Calculated properties

Calculations on C26H26Br2N2Te3 [P-1, #2] with HISS+SOC yield a computed min. direct gap of 1.450 eV.
With MACE-MPA-0+D3(BJ) (machine-learned potential), we obtain for CH3SiNO [Pnma, #62] (at p = 4 GPa) a volume per atom of 10.8 Å3/atom.
Calculations on UAl2 (uranium dialuminide) [Fd-3m, #227] (+2.4% uniaxial deformation along [001]) with GGA-PBEsol yield a volume per atom of 18.7 Å3/atom.
Calculations on Co3 Fe1 Mn1 Ni3 [C2/m, #12] with r²SCAN (remark: doubtful) yield a Voigt–Reuss–Hill shear modulus of 79.55 GPa, a Young's modulus (Voigt–Reuss–Hill average) of 208.6 GPa, a Hill-averaged Poisson ratio of 0.311, a longitudinal sound velocity v_l (polycrystalline) of 5.802 km s⁻¹, an aggregate shear-wave velocity V_S of 3.039 km s⁻¹ and a Debye temperature from elastic constants of 452.7 K.
Calculations on Co2B (dicobalt boride) [I4/mcm, #140] (at p = 2.5 GPa) with HSE12s (remark: doubtful: the cell isn't fully relaxed) yield a magnetization M of 1.25 μ_B/atom. Experimentally, Co2B (I4/mcm) at ambient pressure has a saturation moment per atom of 0.507 μB (printed per 3d atom).
With GGA-PBEsol, we obtain for Au1 Sn1 Zn2 [P4/mmm, #123] a second-order elastic constant C44 of -4.20 GPa.
With r2SCAN+rVV10, we obtain for Al1 Ni6 Ti5 [Immm, #71] a formation energy of -0.42 eV/atom.
Calculations on ordered Sr0.5Ca0.5N2 [C2, #5] (at p = 8 GPa) with GGA-PBEsol yield an average DOS within approximately ±0.2 eV of the Fermi level of 0.388 states/eV per atom.
Calculations on B2 Ga1 N1 P2 [P3m1, #156] with GGA-PBEsol yield a second-order elastic constant C13 of 55.92 GPa, a second-order elastic constant C33 of 404.6 GPa, a second-order elastic constant C44 of 107.5 GPa, a Hill-averaged Poisson ratio of 0.188, a Vickers hardness (empirical model) of 19.90 GPa and a longitudinal sound velocity v_l (polycrystalline) of 9.301 km s⁻¹.
With GGA-PBEsol, we obtain for Ba2MnO3 [P-3m1] (at 8 GPa) a volume per atom of 15.7 Å3/atom. Measurements on Ba2MnO3 (Cc) at ambient pressure find a volume of 17.88 Å³/atom (diffraction).
Calculations on As4 In2 Mg1 Sn1 [C2, #5] with HSE yield a computed E_gap of 0.77 eV.
With GGA-PBEsol, we obtain for Ga2 Li2 S6 Si1 [Cc, #9] (cell parameters taken from Li2In2SiS6) a Voigt–Reuss–Hill shear modulus of 18.56 GPa, a Young's modulus (Voigt–Reuss–Hill average) of 44.34 GPa, a Hill-averaged Poisson ratio of 0.195, a longitudinal sound velocity v_l (polycrystalline) of 4.333 km s⁻¹ and an aggregate shear-wave velocity V_S of 2.668 km s⁻¹.
With GGA-PBEsol, we obtain for Al1 Mn1 Ru1 Zr1 [F-43m, #216] a volume per atom of 14.8 Å3/atom.
Calculations on Al1 V3 W2 [P4/mmm, #123] with HISS+SOC yield a computed E_gap of 0.00 eV.
With GAM, we obtain for C6H6INO [P21, #4] (at p = 0.5 GPa) a directionally averaged hole effective mass (harmonic mean) of 1.637 m_0.
With HSE, we obtain for Sr2UCdO6 [Fm-3m] a formation energy of -2.71 eV/atom.
Calculations on Na2AuGaF6 [C2/m] (-0.5% biaxial strain in the (100) plane) with HSE yield a m_e* of 0.80 m_0.
Calculations on H8NC3Cl [P21/c, #14] (+1.2% uniaxial deformation along [010]) with GGA-PBEsol yield a lowest zone-center optical phonon frequency (negative if imaginary) of 33.03 cm-1, an average electronic part of the relative permittivity of 2.564 and a directionally averaged long-wavelength refractive index of 1.601.
Calculations on Fe7 V6 [R-3m, #166] with PET-OMat-S (machine-learned potential) yield a Voigt–Reuss–Hill shear modulus of 85.55 GPa, a Young's modulus (Voigt–Reuss–Hill average) of 219.8 GPa, a second-order elastic constant C11 of 308.5 GPa, a second-order elastic constant C12 of 119.2 GPa, a second-order elastic constant C13 of 104.0 GPa and a second-order elastic constant C33 of 266.7 GPa.
Calculations on Cr1 Hf1 Pt6 [P4/mmm, #123] with MACE-MPA-0 (machine-learned potential) yield a Voigt–Reuss–Hill shear modulus of 94.72 GPa, a Young's modulus (Voigt–Reuss–Hill average) of 250.3 GPa, a second-order elastic constant C11 of 335.7 GPa, a second-order elastic constant C12 of 184.1 GPa, a second-order elastic constant C13 of 184.2 GPa and a second-order elastic constant C33 of 327.3 GPa.
Calculations on ordered Ge1.5Si1.5N4 [R3, #146] (-0.75% (0001) biaxial strain) with GGA-PBEsol yield an elastic strain energy of 1.941 meV/atom and a direction-averaged in-plane stress σ_ip (positive for tension) of -3.909 GPa.
With LDA, we obtain for ordered ZnSn0.5Si0.5P2 [I-4, #82] a second-order elastic constant C13 of 67.21 GPa, a second-order elastic constant C33 of 131.2 GPa, a second-order elastic constant C44 of 63.29 GPa, a Hill-averaged Poisson ratio of 0.268, a longitudinal sound velocity v_l (polycrystalline) of 6.083 km s⁻¹ and an aggregate shear-wave velocity V_S of 3.423 km s⁻¹.
Calculations on BaAgCuAs2 [P4/nmm] with r²SCAN yield an average DOS within approximately ±0.2 eV of the Fermi level of 0.430 states/eV per atom.
Calculations on C8H24Cl2AuN4O8 [P-1, #2] with r2SCAN+rVV10 (remark: doubtful: the cells may be in different spin or electronic states, so their differences needn't come from the stated change) yield a computed E_gap of 0.00 eV.